Calculated properties

compound; symmetry; method; V/N [Å³/atom]; measured
C12H30O24Sm2; P-1; r²SCAN+rVV10; 9.4; -
Ti3Co2Ga; P4/mmm; DFT-r2SCAN; 14.1; -
Mn2Pd8Pt; C2/m; DFT-r2SCAN; 14.9; -
Rb5RuO4; P4/nmm; r²SCAN+rVV10; 33.8; -
C4H2BrIN2; Pnma; r²SCAN+rVV10; 15.7; volume = 16.75 Å³/atom (293 K, diffraction)
Ac3Al2RhO9; P-3m1; DFT-r2SCAN; 11.9; -
K5(AsO4)F2; Amm2; DFT-r2SCAN; 18.8; -
Hf6NbZn5; Immm; DFT-r2SCAN; 18.2; -
LaCe2O4Br; P2/m; r²SCAN+U; 19.6; -
U2Np3O10; P-1; r²SCAN+U; 13.5; -
MgV2O2(PO4)2; P1; r²SCAN+U; 11.3; -
NbRu3Ga2; P4/mmm; DFT-r2SCAN; 14.3; -
RuZn8; I4/mmm; DFT-r2SCAN; 13.8; -
Sc2ZrRu3Si3; Amm2; DFT-r2SCAN; 15.5; -
C12H13ClO4; P-1; r²SCAN+rVV10; 9.4; -
CsRuV2O8; C2/m; DFT-r2SCAN; 17.5; -
SrSc2MgAu4; R-3m; DFT-r2SCAN; 21.9; -
TlLaMgBr6; P-31c; r²SCAN+rVV10; 35.1; -
TiFe6P4; P-6m2; DFT-r2SCAN; 11.6; -
Y8CP3Se4; R-3m; DFT-r2SCAN; 22.7; -
MgPd5Al2; Pbam; DFT-r2SCAN; 14.6; -
Yb2PdGe6; Cmce; DFT-r2SCAN; 20.0; volume = 19.70 Å³/atom (293 K, diffraction)
BaGeAs2; C2/c; r²SCAN+rVV10; 28.2; -
Rb6Au2OCl2; C2/m; r²SCAN+rVV10; 37.5; -
Ra2ZrTiO6; Fm-3m; DFT-r2SCAN; 14.2; -
ScTiCu4Al2; I41/amd; DFT-r2SCAN; 14.0; -
CuFeF5; P-1; r²SCAN+U; 12.8; -
Ca2Pd6As2P3; I4/mmm; DFT-r2SCAN; 17.1; -
Y6Si2Bi; Immm; DFT-r2SCAN; 26.8; -
Hf4WZn3; P4/mmm; DFT-r2SCAN; 18.0; -
face-centered cubic Th; -; DFT-r2SCAN; 32.0; volume = 32.86 Å³/atom (diffraction)
LiEuP3O9; P-1; DFT-r2SCAN; 12.5; -